First-principles data

We ran GGA-PBE on a (001)-oriented surface of monoclinic Bi2Pd (film thickness 11.2 Å) and found that its work function Φ is 4.1 eV.
When the Ga_Si defect (site 2 of 7) in Ge3Si7 (space group Cm) (site fraction 1/21) is calculated with GGA-PBE, the calculated maximum bandgap in the neighbourhood of the Fermi energy is 0.299 eV and the calculated energy separation between the highest filled and lowest empty states is 0.000 eV. In the lab, Si0.7Ge0.3 (alloy, amorphous) shows an optical gap of 1.5 eV (film, hydrogenated (a-SiGe:H), Tauc plot).
We ran GGA-PBE on SnSeS (space group Imma) and found that its average volume per atom is 26 Å3/atom.
When a (100)-oriented surface of InGa2Al2As5 (space group I-4m2) (film thickness 6.1 Å) is calculated with GGA-PBEsol, the mean nearest-neighbour (NN) spacing is 2.476 angstrom, the film thickness (nucleus to nucleus) is 4.719 angstrom and the shortest nearest-neighbor distance is 2.442 angstrom.
We ran GGA-PBEsol on T′-La2CuO4 and found that its formation energy is -2.7 eV per atom.
When the neutral V_S defect (site 1 of 3) in Hf2SnS6 (space group P-3m1) (36-site supercell) is calculated with LDA (remark: doubtful: the moment doesn't fit the electron count, so bands are partly filled on this k-mesh), the net spin magnetization integrated over the cell is 0.858 μB and the largest atomic spin magnetic moment is 0.106 μB.
We ran GGA-PBE on a (001)-oriented surface of Fe2GeSi (space group P2_1) (film thickness 9.2 Å) and found that its work function Φ is 4.5 eV.
When the C_As defect (site 1 of 4) in GaAl5As6 (space group Pmm2) (site fraction 1/12) is calculated with r²SCAN, the a-axis length is 3.933 angstrom, the lattice parameter b is 11.90 angstrom, the lattice parameter c is 5.559 angstrom, the avg. dopant–NN distance (4 neighbors) is 2.011 angstrom and the volume change per atom is -5.109 %.
When the P_Se defect (site 7 of 8) in Ta3MoSe8 (space group Cm) (dopant: P, 12.5%) is calculated with r2SCAN+D3(BJ), the a-axis length is 25.57 angstrom, the lattice parameter b is 3.405 angstrom, the lattice parameter c is 5.937 angstrom, the avg. dopant–NN distance (3 neighbors) is 2.436 angstrom and the volume change per atom is -0.765 %.
When the (0001) surface of InCu3O2 (space group R-3m) (6.5 Å film) is calculated with GGA-PBEsol, the CBM depth below vacuum is 4.0 eV.
When the Se_S defect (site 3 of 3) in WReS3Te (space group P2_1/m) (site fraction 1/12) is calculated with GGA-PBEsol, the electronic DOS in a window of about ±0.4 eV centered on the Fermi energy is 0.376 states/eV per atom.
We ran optB88-vdW on the (010) surface of NbVC (space group P21/m) (7.5 Å film) and found that its electronic DOS in a window of about ±0.2 eV centered on the Fermi energy is 0.798 states/eV per atom.
When the Ag_Zn defect in body-centered tetragonal ZnO (site fraction 1/16) is calculated with GGA-PBEsol, the a-axis length is 5.585 angstrom, the lattice parameter c is 3.237 angstrom, the avg. dopant–NN distance (4 neighbors) is 2.203 angstrom and the volume change per atom is 1.713 %.
We ran PW91 on SnSiGe2 (space group R3m) and found that its electronic DOS in a window of about ±0.4 eV centered on the Fermi energy is 0.081 states/eV per atom.
When a sheet of GeS (space group R3m) (3 layers) is calculated with rev-vdW-DF2 (remark: doubtful), the E_vac − E_VBM is 6.4 eV. When GeS (orthorhombic (GeS-type, Pnma)) is measured, the ionisation energy is 5.7 eV (photoemission).
We ran PET-OMat-S+D3(BJ) (machine-learned potential) on a (11-20)-oriented surface of NaSbTe2 (space group R-3m) (film thickness 6.5 Å) and found that its surface formation energy is 0.6 J/m2.